{"compound": "CsTl₂MnS₄", "space_group": "Amm2", "method": "GGA-PBE", "V/N [Å³/atom]": 31.3}
{"compound": "Cs₂TiO₂S", "space_group": "Cmcm", "method": "r2SCANh", "computed Eg (direct) [eV]": 3.84, "ρ [g/cm3]": 4.52, "E_compound − E_competing phases [meV atom⁻¹]": -7}
{"compound": "Cs₂NaGaI₆", "space_group": "Fm3̄m", "method": "r2SCAN+rVV10", "net magnetic moment μ [μB per atom]": 0.00}
{"compound": "Li₂BeS₂", "space_group": "Fdd2", "method": "r2SCANh", "computed Eg (direct) [eV]": 4.34, "ρ [g/cm3]": 1.90}
{"compound": "Mg₂Ti₃N₅", "space_group": "I4₁/a", "method": "r²SCAN", "computed band gap Eg [eV]": 0.00}
{"compound": "K₂AgV₂F₁₄", "space_group": "P2₁", "method": "r2SCAN+U+rVV10", "largest atomic magnetic moment [Bohr magnetons]": 0.45, "magnetization [T]": 0.00, "magnetic energy difference ΔE = E_other − EFM (lowest-energy other order) [meV per magnetic atom]": -73}
{"compound": "Ta₄O₇Cl₅", "space_group": "Cmmm", "method": "r²SCAN", "net magnetic moment μ [μB per atom]": 0.00}
{"compound": "Ti6RuCu3", "space_group": "P4mm", "method": "r2SCAN+rVV10", "net magnetic moment μ [μB per atom]": 0.00}
{"compound": "KHg(CN)₃", "space_group": "P2₁", "method": "r2SCAN+rVV10", "formation energy per atom [eV atom⁻¹]": 0.18}
{"compound": "La₅Au₂Sn", "space_group": "I4/mcm", "method": "GGA-PBE", "largest atomic magnetic moment [Bohr magnetons]": 0.05, "magnetization [T]": 0.03, "absolute spin polarisation at the Fermi level [%]": 1}
{"compound": "tetradymite-type Sb₂Te₂Se", "method": "r2SCAN+D4", "ρ [g/cm3]": 6.13, "E_compound − E_competing phases [meV atom⁻¹]": -12}
{"compound": "BaSrRu₂O₆", "space_group": "P4/mmm", "method": "r²SCAN", "computed band gap Eg [eV]": 0.00}
{"compound": "B₂O₃", "space_group": "Fdd2", "method": "r²SCAN", "V/N [Å³/atom]": 12.0, "experiment": "B2O3 (P3121): volume 9.05 Å³/atom (diffraction)"}
{"compound": "Rb3PdH3", "space_group": "P4/mmm", "method": "r²SCAN", "ρ [g/cm3]": 3.48, "E_compound − E_competing phases [meV atom⁻¹]": 39, "cohesive energy [eV atom⁻¹]": 2.15}
{"compound": "LiLa₂VO₆", "space_group": "P2₁/c", "method": "r²SCAN", "V/N [Å³/atom]": 11.7}
{"compound": "Li2BaGeSe4", "space_group": "I-42m", "method": "HSEsol", "V/N [Å³/atom]": 24.9}
{"compound": "Al2VO4", "space_group": "Cmmm", "method": "r2SCAN+U", "net magnetic moment μ [μB per atom]": 0.00}
{"compound": "ZrSeS", "space_group": "P3m1", "method": "r2SCAN+rVV10", "computed Eg (direct) [eV]": 1.56}
{"compound": "MgNiBr₄", "space_group": "R3̄m", "method": "r2SCAN+rVV10", "ρ [g/cm3]": 4.49, "E_compound − E_competing phases [meV atom⁻¹]": 10, "cohesive energy [eV atom⁻¹]": 3.30}
{"compound": "BiSbTe₂Se", "space_group": "R3m", "method": "r2SCAN+D4", "computed band gap Eg [eV]": 0.44}
{"compound": "RbKSn₂I₆", "space_group": "R3", "method": "r2SCAN+rVV10", "computed band gap Eg [eV]": 1.10}
{"compound": "BeV2O6", "space_group": "I-42d", "system": "temperature: 800", "method": "PET-MAD corrected by r2SCAN, by classical dynamics at 300 K", "linear CTE at 300 K (MD, DFT-corrected potential) [ppm/K]": -11.4}
{"compound": "GdRh₅H₃", "space_group": "P31m", "method": "r²SCAN", "K0 [GPa]": 168}
{"compound": "NbNTe", "space_group": "Pmmn", "method": "r²SCAN", "V/N [Å³/atom]": 22.1}